DFT results

| Compound | Symmetry | Case | Method | Cell volume per atom [Å³/atom] | measured |
|---|---|---|---|---|---|
| Cr₂CN | C2/m | superlattice with 2/2 periodicity | r2SCAN meta-GGA | 8 | - |
| FeNiZn4CdAg | Pmm2 | 2 + 2 superlattice | GGA-PBEsol | 14 | - |
| EuCuSeF | P4/nmm | - | SevenNet-0 (machine-learned potential) | 18 | volume 18.14 Å³/atom (diffraction) |
| Sr₂AlInSn₃ | C2/m | superlattice with 2/2 periodicity | r2SCAN meta-GGA | 29 | - |
| wurtzite GeC | P63mc | - | PBEsol+D3(BJ) | 12 | - |
| TaWAs₂ | Pmc2₁ | superlattice with 1/1 periodicity | PET-OMat-S (machine-learned potential) | 17 | - |
| Sc₄CoZnGa₂ | R3̄m | - | SevenNet-0 (machine-learned potential) | 18 | - |
| Co₂PtCu₃ | Amm2 | - | GGA-PBEsol | 12 | - |
| MnCoSi | Pnma | - | GGA-PBEsol | 11 | volume 12.27 Å³/atom (diffraction) |
| CoCuPtAl₂ | Pmn2₁ | superlattice with 2/2 periodicity | GGA-PBEsol | 13 | - |
| FeNi₅ | Cmmm | - | PET-OMat-S (machine-learned potential) | 11 | - |
| FeCoPt₆ | Fm3̄m | superlattice with 1/1 periodicity | PET-OMat-S (machine-learned potential) | 15 | - |
| ZnRuPt₃ | P2/c | superlattice with 2/2 periodicity | r2SCAN meta-GGA | 15 | - |
| USbTe | P4/nmm | - | r2SCAN meta-GGA | 29 | volume 28.15 Å³/atom (diffraction) |
| K₆OS₂ | P3̄m1 | - | GGA-PBEsol | 26 | - |
| wurtzite cadmium(II) telluride | - | - | GGA-PBEsol | 34 | CdTe (F-43m): volume 34.01 Å³/atom (diffraction) |
| Cu3Al | Pmmn | - | r2SCAN+rVV10 | 12 | - |
| Hg₅ZnS₂Te₄ | P3m1 | - | vdW-DF3-opt2 | 31 | - |
| Ca₂Pd₂In | Immm | - | r2SCAN meta-GGA | 23 | - |
| AgCu₃Au₃In | P6̄m2 | superlattice with 3/3 periodicity | r2SCAN meta-GGA | 16 | - |
| Li₃AgH₄S₄ | P2 | - | GGA-PBEsol | 16 | - |
| Rh₈CuNi | P4/mmm | superlattice with 1/1 periodicity | r2SCAN meta-GGA | 13 | - |
| MgAgAs-type YbPdSb | - | - | SevenNet-l3i5 (machine-learned potential) | 24 | volume 22.42 Å³/atom (diffraction) |
| MgAsP | I2₁2₁2₁ | superlattice with 1/1 periodicity | HSEsol | 22 | - |
| Ti₂Nb₂C₃ | C2/m | - | r2SCAN meta-GGA | 12 | - |
| B27 titanium monosilicide | - | - | GGA-PBEsol | 15 | - |
| AlSb | P42/mnm | - | r2SCAN+D4 | 31 | AlSb (F-43m): volume 28.86 Å³/atom (diffraction) |
| ordered KSn₀.₅Ge₀.₅As₀.₅Sb₀.₂₅P₀.₂₅ | Pm | superlattice with 2/2 periodicity | SevenNet-l3i5 (machine-learned potential) | 31 | - |
| In₂SeSH₂ | Pm | superlattice with 2/2 periodicity | rev-vdW-DF2 | 24 | - |
| beta-plumbous oxide | - | - | r2SCAN+rVV10 | 19 | volume 19.22 Å³/atom (diffraction) |
| ordered In₂Te₀.₅S₀.₅ | C2/m | superlattice with 2/2 periodicity | GGA-PBEsol | 27 | - |
| Fe₂CoAl₂Ga₂ | Cmm2 | superlattice with 2/2 periodicity | PET-OMat-S (machine-learned potential) | 13 | - |